First-principles data

r2SCAN predicts that a 2D sheet of TaS₂ (tantalum sulfide) (two layers, turned 180°, S over a hollow) has a work function of 6.08 eV. MACE-MPA-0 (machine-learned potential) predicts that monoclinic PdPtSi₂ (palladium platinum silicide) (P2₁/m) (1 + 1 superlattice) has a VRH shear modulus G of 65.69 GPa, a polycrystalline Young's modulus (Hill) of 173.9 GPa, a highest Γ-point phonon frequency of the simulation cell of 349.0 cm^-1, a VRH Poisson's ratio of 0.323, a longitudinal acoustic velocity (polycrystalline average) of 5.037 km/s and a polycrystalline transverse sound velocity of 2.574 km/s. PBEsol gives Mg2Si (Fm-3m) an E_form of -0.16 eV per atom. In experiments on it, the formation enthalpy is -67 kJ/mol, or -0.23 eV/atom. rSCAN gives orthorhombic Hf₃Ta₃Ti₂ intermetallic (Pmmm) (1 + 1 superlattice) a magnetic moment of 0.30 Bohr magnetons per atom. rev-vdW-DF2 gives a 2D sheet of GeSb₂Se₄ (two layers, turned 180°, Se over Se) an interlayer binding energy of the bilayer of 0.199 J/m2. PBE predicts that monoclinic GaAlO₃ (gallium aluminum oxide) (Cm) (remark: doubtful: it includes the strain energy of another functional's geometry) has an E_form of -2.37 eV per atom. HSE06@PBE predicts that a sheet of Bi2S3 (two layers, parallel, S over Bi) has a CBM depth below vacuum of 5.08 eV. PBEsol gives Al2Ga2SbAs3 (P3m1) (2 + 2 superlattice) a bulk modulus of 65 GPa. SevenNet-0 (machine-learned potential) gives monoclinic Cs₂AgAuO₂ (cesium silver gold oxide) (C2/m) (1 + 1 superlattice) an E_form of -0.85 eV per atom. HSE06 predicts that a 2D sheet of VAsBr has a magnetic moment of 0.33 Bohr magnetons per atom. WC gives TiWV2O8 (P2) (1 + 1 superlattice) an average DOS within approximately ±0.4 eV of the Fermi level of 0.466 states/eV per atom, a spin polarization around the Fermi energy of 93.05 % and a largest atomic spin magnetic moment of 1.397 μB. PBE predicts that monoclinic CsK₃Cd₄Sb₄ (cesium potassium cadmium antimonide) (P2/m) has an E_form of -0.40 eV per atom.